Calculated properties

BaPdPb3 (space group I4mm) by BEEF-vdW → ΔEf -0.44 eV atom⁻¹
TaZrAl4 (space group F-43m, #216) by vdW-DF2 → mean density of states in a window of roughly ±0.2 eV centred on EF 0.469 states/eV per atom
C12H4I4O2S4 (space group P-1, #2), 8 GPa by optPBE-vdW → volume per atom 13.5 Å3/atom; vs expt.: C12H4I4O2S4 (P-1) at ambient pressure: volume = 17.76 Å³/atom (300 K, diffraction)
KSrCO3F (space group P-6m2, #187) by HSE06@PBE → calculated VBM–CBM gap 6.00 eV; vs expt.: optical gap = 6.36 eV (single crystal, UV transmission cut-off wavelength)